DFT results

InGaZnO4(11-20) surface (R3m), film thickness 8.3 Å by hybrid DFT (HSE06) → calculated min. direct gap 3.164 eV; vs observed: bulk InGaZnO4 (R-3m): band gap = 3.27 eV (powder, optical gap)
beta-MoSi2(0001) surface (P6222), film thickness 11.0 Å by PET-OMat-S (machine-learned potential) → surface energy 1.67 J m-2
AgTiGe, slab cut parallel to the (10-10) plane, slab thickness of about 12 Å, indexed in the ordered cell, Ag atoms nearest the surface replaced with Pd by DFT (PBEsol) → density of states within about 0.2 eV of the Fermi energy 0.801 states/eV per atom, spin polarisation near the Fermi level 6.37 %, largest local magnetic moment (spin contribution) 0.657 μ_B
CsCl-type RuSi(110) surface, film thickness 4.2 Å by DFT (PBE) → surface energy 1.79 J m-2
VTi3Si4 (Pmmm) by DFT (PBEsol) → cell parameter a 3.512 Å, length of lattice vector b 4.170 Å, lattice constant c 7.512 Å
SiSn (Pmm2) by hybrid DFT (HSE06) → calculated widest band gap in the vicinity of the Fermi level 0.367 eV, calculated gap between the highest occupied and lowest unoccupied levels 0.367 eV
h-TiAl2(010) surface, film thickness 6.0 Å by DFT (PBEsol) → ⟨dNN⟩ 2.719 Å, slab thickness between the outermost nuclei 4.185 Å, separation of the closest pair of atoms 2.674 Å
fcc Zr by MACE-MPA-0 (machine-learned potential) → average volume per atom 23.3 Å³ per atom; vs observed: Zr (Im-3m): volume = 23.72 Å³/atom (diffraction)
HfNb2VC4(11-20) surface (R3m), film thickness 6.3 Å by DFT (PBEsol) (remark: doubtful: it includes the strain energy of another functional's geometry) → surface energy 3.45 J m-2
MgIn2Se4 (R-3m) by MACE-MPA-0+D3(BJ) (machine-learned potential) → average volume per atom 27.3 Å³ per atom
Na2SiO3 (Cmc21), Cl incorporated on the O sublattice (Cl(O)) (4-fold site), 1 in every 18 substituted by SevenNet-0 (machine-learned potential) → substitution energy 3.86 eV
TiSiO4 (P2) by r²SCAN0 → calculated bandgap 6.86 eV
BiSbS3 (R3m) by PBE+D3(BJ) → calculated bandgap 0.36 eV
trigonal Se, Br at a substitutional site (Br(Se)), 1 in every 27 substituted by DFT (PBEsol) (remark: doubtful) → total spin moment ms of the cell 0.169 μ_B, largest local magnetic moment (spin contribution) 0.028 μ_B
chalcopyrite CuTlSe2(110) surface, film thickness 8.3 Å by SCAN → E_vac − E_CBM 4.81 eV
Cd2MgSeTe2(11-20) surface (P3m1), film thickness 4.5 Å by DFT (PBE) → ionization potential (IP) 5.71 eV
SiO2 (P1), B substituting for Si (site 2 of 4), 1 in 8 by MACE-MPA-0 (machine-learned potential) → substitution energy 3.68 eV
CdIn2Se2S2 (C2) by PBEsol+D3(BJ) → electron band mass 0.14 m_0
chalcopyrite-type CuInTe2(110) surface, film thickness 8.7 Å by hybrid DFT (HSE06) → calculated min. direct gap 1.592 eV; vs observed: bulk CuInTe2 (I-42d): band gap = 1.06 eV
WMoSe3Te (P2/m), atomically thin sheet, 2 ML by HSE06@PBE → ionization potential (IP) 5.32 eV
YSc4N5 (C2/m) by DFT (PBEsol) → calculated gap between the highest occupied and lowest unoccupied levels 0.000 eV
In6Al, slab cut parallel to the (100) plane, ~12 Å thick by DFT (r2SCAN) → vacuum work function 3.99 eV
GeC (P3m1), N incorporated on the C sublattice (N(C)) (site 4 of 5), 1 in every 20 substituted by DFT (r2SCAN) → cell parameter a 3.228 Å, lattice constant c 13.20 Å, average distance from the dopant site to its 4 nearest neighbors 2.020 Å, volume change per atom 0.003 %
MgTiN2 (Pnma) by DFT (r2SCAN) → calculated min. direct gap 0.920 eV